Computed values

Task: estimate the r2SCAN meta-GGA result for epsilon1-tricopper germanide (Pmmn, no. 59).
Answer: Fermi velocity (RMS average) 9.19 10⁵ m/s, a-axis plasma energy ħω_p 6.76 eV, Drude plasma frequency for E ∥ b 7.64 eV and plasma frequency for light polarized along c 6.21 eV

Q: What does HSE06 hybrid DFT give for Ag2NiGa2Te5 (C2)?
A: The total magnetic moment per atom is 0.00 μB/atom.

Task: estimate the r2SCAN+rVV10 result for CdSnTe2 (P3m1).
Answer: calculated density 5.95 g/cm3, energy above the lowest-energy combination of other phases 46 meV/atom and crystal binding energy relative to isolated atoms 2.80 eV per atom

Q: What does r2SCAN+U+rVV10 give for CuLiO2 (R-3m, no. 166)?
A: The formation energy from the elements is -1.26 eV per atom.

Q: What does r2SCAN meta-GGA give for SnMgAg2Te4 (I-4, no. 82)?
A: The calculated density is 5.37 g/cm3, the energy above the lowest-energy combination of other phases is -2 meV/atom and the crystal binding energy relative to isolated atoms is 2.86 eV per atom.

Q: What does r2SCAN meta-GGA give for VHoB4 (Cmmm, no. 65)?
A: The cell volume per atom is 9.9 Å^3/atom.

Q: What does a fit to the RPA's screening (on r2SCAN's bands) give for As2Te2S (R-3m, no. 166)?
A: The inverse screening length is 1.26 Å⁻¹.

Task: estimate the HSE06 hybrid DFT result for MgAg2Te2 (P-3m1, no. 164).
Answer: HSE06 Fermi surface complexity factor for electrons 6.4, smallest principal electron effective mass (HSE06) 0.22 mₑ, HSE06 electron effective mass along the heaviest direction 0.24 mₑ, minimum same-k energy spacing from the lowest conduction band to the next near the conduction band minimum in HSE06 1.85 eV, assured n-type complexity factor calculated with the HSE06 hybrid functional 2.5 and assured HSE06 electron DOS effective mass 0.37 mₑ

Task: estimate the r2SCAN meta-GGA result for dichromium carbide (Cr2C) (Pnnm, no. 58).
Answer: total magnetic moment per atom 0.00 μB/atom

Task: estimate the r2SCAN+U result for V3NbO8 (Cm, no. 8).
Answer: total magnetic moment per atom 0.00 μB/atom

Task: estimate the r2SCAN meta-GGA result for the CuMgSb(001) surface (I-4c2, no. 120) (remark: may be polar).
Answer: surface energy γ 0.64 J m-2

Q: What does r2SCAN+rVV10 give for the (001) surface of Pd2Pt (C2/m)?
A: The surface energy γ is 1.99 J m-2.

Task: estimate the r2SCAN, for the best-conducting or the mean polarisation result for Sn3SbO8 (Immm).
Answer: photon energy for an interband contribution of 1 to the imaginary permittivity (light polarized along the best-conducting direction or polarization-averaged) 1.40 eV and ħω_p of the lowest plasmon (most conductive polarisation or polarisation average) 1.80 eV

Task: estimate the HSE06 hybrid DFT result for Ca9Sn3Si4O16I8 (P1).
Answer: calculated VBM–CBM gap 4.41 eV

Task: estimate the r2SCAN+U+rVV10 result for TiNi6O8 (Fm-3m, no. 225).
Answer: total magnetic moment per atom 0.00 μB/atom

Task: estimate the r2SCAN meta-GGA result for BaC7 (Cmmm, no. 65).
Answer: formation energy from the elements -0.11 eV per atom

Q: What does r2SCAN+rVV10 give for HgBi2 (P-3m1)?
A: The total magnetic moment per atom is 0.00 μB/atom.

Task: estimate the r2SCAN, for the best-conducting or the mean polarisation result for LuSe2 (P4/nmm) (remark: above a zero of ε1 at 2.38 eV that is too damped to count).
Answer: ħω_p of the lowest plasmon (most conductive polarisation or polarisation average) 18.91 eV

Q: What does HSE06 hybrid DFT give for Pt2Sm2O7 pyrochlore (remark: 4f levels left out)?
A: The calculated VBM–CBM gap is 2.86 eV.

Q: What does r2SCAN meta-GGA give for the NbMgB4(011) surface (Pmma, no. 51)?
A: The WF is 4.00 eV.

Q: What does r2SCAN meta-GGA give for CsRbGa2TaO9As (Pm, no. 6)?
A: The cell volume per atom is 16.1 Å^3/atom.

In the lab, ZnAs (Pbca) shows a thermal conductivity of 2 W/(m K) (295 K, total conductivity measured at 2-400 K).
Task: estimate the Boltzmann equation in r2SCAN result for zinc monoarsenide (ZnAs) (P21/c, no. 14) (temperature: 300).
Answer: r2SCAN BTE lattice thermal conductivity at 300 K, averaged over x, y and z 4.24 W/m·K, lattice contribution to the thermal conductivity along the least conducting axis at 300 K, calculated by solving the BTE with the r²SCAN functional 3.43 W/m·K, max-to-min anisotropy ratio of the phonon thermal conductivity at 300 K from r²SCAN BTE calculations 1.57, r2SCAN Boltzmann-equation mean phonon linewidth relative to frequency at 300 K 4.57 % and proportion of κL due to wave-like phonon tunnelling at 300 K (Boltzmann equation, r2SCAN) 4.09 %

Task: estimate the r2SCAN+rVV10 result for CsI2Cl5 (P21, no. 4).
Answer: formation energy from the elements -0.86 eV per atom

Q: What does r2SCAN, with a core hole give for ScGeSbTe4 (Pnma, no. 62) (element: Ge)?
A: The mean EB(Ge 3d5/2) with the core hole included is 29.69 eV and the site-to-site spread in Ge 3d5/2 binding energy (max − min) is 0.00 eV.